Formula & Symmetry & Case & Method & Remark & Result & measured \\
\hline
CaMgAg & I4mm & - & HSE06 hybrid DFT & - & C33 47.49 GPa; C44 24.92 GPa; Poisson's ratio (Hill) 0.262; polycrystalline P-wave velocity 4.092 km s⁻¹; transverse acoustic velocity v_T in polycrystalline form 2.325 km s⁻¹; Debye temperature derived from elastic moduli 263.2 K & - \\
w-BN & P63mc & -1.5% uniaxial strain along [11-20] & G0W0+BSE & - & lowest direct exciton binding energy 0.495 eV; refractive index at λ = 589 nm from the Bethe–Salpeter equation 2.185 & unstrained BN (cubic (zincblende), F-43m): refractive index = 2.117 (at 589 nm, 300 K); unstrained BN (hexagonal, P63/mmc): exciton binding energy = 130 meV, or 0.13 eV \\
Zr2As2O & C2/m & - & MACE-MPA-0 (machine-learned potential) & - & lowest ω_opt(Γ) (< 0 if imaginary) 69.92 cm-1 & - \\
CaSnS2 & P4/mmm & -1.5% biaxial strain in the (001) plane & B3LYP & - & energy relative to the unstrained structure 5.306 meV per atom; mean biaxial stress (tension positive) -2.148 GPa & - \\
Ti6CN5 & P-6m2 & - & DFT (PBEsol) & - & modulus of rigidity (Hill average) 98.37 GPa; modulus of elasticity (Hill average) 262.8 GPa; C11 497.8 GPa; C12 159.6 GPa; C13 90.94 GPa; C33 734.0 GPa & - \\
TaRhNi2 & I4/mmm & - & HSE06 hybrid DFT & - & calculated E_g 0.0 eV & - \\
Sr₄GeTeI₂ & P2/m, #10 & +3% uniaxial strain along [100] & HISS & - & calculated E_g 0.8 eV & - \\
HfPt₂Ni & P4/mmm, #123 & - & optB88-vdW & - & volume 15 A^3/atom & - \\
GaAl₄P₂As₃ & Imm2, #44 & - & GW (G0W0@r2SCAN) & - & calculated E_g 2.1 eV & - \\
Ga₃B₄P₇ & I4̄m2, #119 & - & DFT (PBEsol) & - & formation enthalpy -0.2 eV/atom & - \\
BaFeSeO₆ & P312, #149 & - & DFT (PBEsol) & without LO-TO splitting & maximum zone-center phonon frequency (no LO-TO splitting) 703 cm-1 & - \\
Mg₂YCo₂ & I4/mmm, #139 & - & MACE-MPA-0 (machine-learned potential) & - & formation enthalpy 0.0 eV/atom & - \\
hafnium disulfide & R3̄m, #166 & - & r2SCAN+D3(BJ) & - & lowest ω_opt(Γ) (< 0 if imaginary) 155.6 cm-1; mean phonon thermal conductivity κ_ph at a temperature of 300 K 13.11 W/m·K; phonon thermal conductivity κ_ph in the plane normal to c at 300 K 18.34 W/m·K; average lattice thermal conductivity of the isotopically pure crystal at 300 K 13.19 W/m·K & - \\
B₇NP₆ & I4̄m2, #119 & -2.4% uniaxial strain along [001] & HSE06 hybrid DFT & - & a-axis length 3.132 Å; length of lattice vector c 30.02 Å; D_calc 3.107 g/cm^3; average distance from each atom to its closest neighbor 1.888 Å; minimum first-shell coordination distance d_min of P 1.918 Å; distance from P to its farthest first-shell neighbor 1.925 Å & - \\
Ag₂AuTlTiSe₄ & P4̄2m, #111 & - & r2SCAN meta-GGA & without LO-TO splitting & maximum zone-center phonon frequency (no LO-TO splitting) 307 cm-1 & - \\
Mg₃CdS₄ & P4̄3m, #215 & - & r2SCAN meta-GGA & - & lowest ω_opt(Γ) (< 0 if imaginary) 82.86 cm-1; mean phonon thermal conductivity κ_ph at a temperature of 300 K 12.53 W/m·K; average lattice thermal conductivity of the isotopically pure crystal at 300 K 12.98 W/m·K & - \\
ScGa4AlP6 & P3m1 & - & r2SCAN+rVV10+SOC & - & volume 21 A^3/atom & - \\
CdZnSeTe & I212121 & at 2 GPa & HSE06 hybrid DFT & without LO-TO splitting & maximum zone-center phonon frequency (no LO-TO splitting) 207 cm-1 & - \\
Sc₂TiB₆ & P6/mmm, #191 & - & PET-OMAD-S (machine-learned potential) & - & formation enthalpy -1.0 eV/atom & - \\
BaPd₂P₄ & I4/mmm, #139 & on the lattice of BaNi2P4 & r2SCAN meta-GGA & - & calculated E_g 0.0 eV & - \\
As4Te3SeCl4 & P1 & - & r2SCAN+D3(BJ) & - & volume 27 A^3/atom & - \\
Sc₃ZnS & Pm3̄m, #221 & - & HSE06 hybrid DFT & - & electronic density of states near the Fermi level (within about 0.2 eV) 0.382 states/eV per atom; modulus of rigidity (Hill average) 54.33 GPa; modulus of elasticity (Hill average) 132.8 GPa; C11 207.1 GPa; C12 15.96 GPa; C44 36.53 GPa & - \\
magnesium metagermanate & P2₁/m, #11 & - & rVV10 & - & volume 12 A^3/atom & MgGeO3 (C2/c): volume = 10.88 Å³/atom (293 K, diffraction) \\
PdCuSbO & P4/nmm, #129 & - & r2SCAN+SOC & - & volume 18 A^3/atom & - \\